Computed values

We ran MACE-MPA-0 (machine-learned potential) on NdSb2O4Cl in P4/mmm and found that its minimum optical phonon frequency ω_min at the Γ point (imaginary modes negative) is 33.57 cm-1.

When ordered HfS1.5Te0.5 in C2/m (+2% uniaxial deformation along [010]) is calculated with rev-vdW-DF2, the mean atomic volume is 24.4 Å^3/atom.

When ordered Cs0.5Na0.5CdSb in P-3m1 (+3% [1-100] uniaxial strain, lateral dimensions fixed) is calculated with PET-MAD-S 1.6 (machine-learned potential), the ΔE vs. the undeformed cell is 4.968 meV atom⁻¹ and the uniaxial stress σ (positive in tension) is 1.512 GPa.

When Cd6S2Se3Te in Cm ((001) plane strained biaxially by +1.6%, remaining dimensions unchanged) is calculated with DFT-LDA, the ΔE vs. the undeformed cell is 5.148 meV atom⁻¹ and the avg. in-plane stress (+ = tension) is 1.823 GPa.

When Hg2Cd3S4Te in R3m is calculated with DFT (PBEsol), the formation enthalpy is -0.40 eV per atom.

We ran r2SCAN meta-GGA on GaSb2Se in C2/m and found that its directionally averaged hole effective mass (harmonic mean) is 0.443 m0.

We ran r2SCAN meta-GGA on Sr3Ta2TiO9 in P-3m1 (-2.4% [11-20] uniaxial strain, lateral dimensions fixed) and found that its avg. NN distance r_NN is 2.131 Å, its shortest bond length from Ti to its first coordination sphere is 1.964 Å and its maximum first-shell Ti–neighbour separation r_max is 1.996 Å.

We ran SCAN on KTlCdSiS4 in I222 (remark: doubtful: it includes the strain energy of another functional's geometry) and found that its formation enthalpy is -0.92 eV per atom.

When Ir4Rh2NiAl7 in C2/m is calculated with DFT (PBEsol), the minimum optical phonon frequency ω_min at the Γ point (imaginary modes negative) is 95.34 cm-1.

We ran SG4 on HfIr8 in I4/mmm and found that its D(E) averaged from about 0.2 eV below to about 0.2 eV above E_F is 1.075 states/eV per atom.

When cubic KNbO3 (+1% uniaxial deformation along [001]) is calculated with r2SCAN meta-GGA, the median ħω of optical transitions is 5.445 eV, the ΔE vs. the undeformed cell is 1.412 meV atom⁻¹ and the uniaxial stress σ (positive in tension) is 3.782 GPa.

When ZrNbSi2Bi2 in P4mm (+2.4% uniaxial deformation along [001]) is calculated with PET-MAD-S 1.6 (machine-learned potential), the mean atomic volume is 20.8 Å^3/atom.

When Nb6C in P-31m (on the lattice of Zr6C) is calculated with MS-PBEl, the D(E) averaged from about 0.2 eV below to about 0.2 eV above E_F is 1.212 states/eV per atom.

When Sc3Cu4 in I4/mmm is calculated with r2SCAN meta-GGA, the D(E) averaged from about 0.2 eV below to about 0.2 eV above E_F is 0.516 states/eV per atom, the spin polarisation near the Fermi level is 30.22 %, the G_VRH is 42.77 GPa, the VRH-averaged elastic modulus E is 111.5 GPa, the C11 is 130.4 GPa and the C12 is 77.88 GPa.

When Li2V2Se3S in P3m1 is calculated with optB88-vdW, the directionally averaged hole effective mass (harmonic mean) is 1.255 m0.

When CdBr3 in C2 is calculated with HSE06 hybrid DFT, the electron effective mass is 0.96 m0.

When Ti2CrIr2NiAl2 in P-4m2 is calculated with DFT (PBEsol), the C44 is 128.1 GPa, the Poisson's ratio (Hill) is 0.312, the longitudinal sound velocity v_l (polycrystalline) is 5.750 km/s, the aggregate shear-wave velocity V_S is 3.006 km/s and the Debye temperature Θ_D from the average sound velocity is 421.2 K.

We ran HSE06 hybrid DFT on Y4RuNi3 in I4/mmm (I4/mmm configuration, 42% heteroatomic pairs) (remark: doubtful: it includes the strain energy of another functional's geometry) and found that its energy difference ΔE with respect to the P4/mmm ordered configuration is 13.66 meV atom⁻¹.

When Rb2CuAuC4 in P4/mmm is calculated with r2SCAN+D3(BJ), the mean atomic volume is 24.9 Å^3/atom.

When UCu4Al8 in I4/mmm is calculated with r2SCAN meta-GGA (remark: doubtful: the cell isn't fully relaxed), the D(E) averaged from about 0.4 eV below to about 0.4 eV above E_F is 0.366 states/eV per atom, the spin polarisation near the Fermi level is 30.55 % and the largest single-site spin moment (m_max) is 2.566 μB.

When ScTa5 in C2/m is calculated with HISS, the mean atomic volume is 19.1 Å^3/atom.

When PtSn4 in Ccce (+1% uniaxial deformation along [100]) is calculated with r2SCAN meta-GGA (remark: doubtful: the k-mesh, or the interpolation on it, may be too coarse), the lattice parameter a is 6.526 Å, the b-axis length is 11.43 Å and the length of lattice vector c is 6.444 Å. As measured, PtSn4 (orthorhombic PtSn4, Ccce) has a = 6.418, b = 11.366, c = 6.384 Å (Ccce setting, diffraction refinement, on the paper's own axes).

We ran RPA@r2SCAN on TiS2 in P63/mmc and found that its formation enthalpy is -1.34 eV per atom. In experiments on TiS2 (hexagonal, P-3m1), the formation enthalpy is -407.1 kJ/mol (298 K).

We ran r2SCAN+D3(BJ)-ATM on GeBr4 in I-42m (remark: doubtful) and found that its electron effective mass is 1.72 m0.

When TaMoNiAl in F-43m (-0.75% uniaxial deformation along [001]) is calculated with DFT-LDA, the D(E) averaged from about 0.2 eV below to about 0.2 eV above E_F is 0.523 states/eV per atom and the mean Fermi speed is 2.356 10⁵ m/s.

When K2Ga2O2TeS in Pmm2 is calculated with DFT (PBEsol), the calculated E_gap is 0.00 eV.

We ran DFT (PBEsol) on CrFe2Ni5 in I4/mmm ((001) plane strained biaxially by -3%, remaining dimensions unchanged) (remark: doubtful) and found that its D(E) averaged from about 0.2 eV below to about 0.2 eV above E_F is 0.918 states/eV per atom, its spin polarisation near the Fermi level is -62.33 %, its largest single-site spin moment (m_max) is 2.358 μB, its ΔE vs. the undeformed cell is 30.20 meV atom⁻¹ and its avg. in-plane stress (+ = tension) is -16.15 GPa.

We ran r2SCAN+SOC on HfNbF6 in Fm-3m (remark: doubtful: a missing or small moment may come from starting with too little spin, or none) and found that its D(E) averaged from about 0.2 eV below to about 0.2 eV above E_F is 1.272 states/eV per atom.

When CSi5 in C222 (+1.5% (010) biaxial strain) is calculated with HSE06 hybrid DFT, the calculated E_g^dir is 0.580 eV.

When rhombohedral Ni3C is calculated with vdW-DF-cx (remark: doubtful: it includes the strain energy of another functional's geometry), the formation enthalpy is 0.02 eV per atom. In experiments on Ni3C (hexagonal, R-3c), the formation enthalpy is 36 kJ/mol (298 K).

We ran DFT (PBEsol) on Ba2PtO2F2 in I4/mmm and found that its D(E) averaged from about 0.2 eV below to about 0.2 eV above E_F is 0.421 states/eV per atom.

We ran DFT (PBEsol) on NaTaS3 in Pnma (P = 3 GPa) and found that its calculated E_gap is 0.00 eV.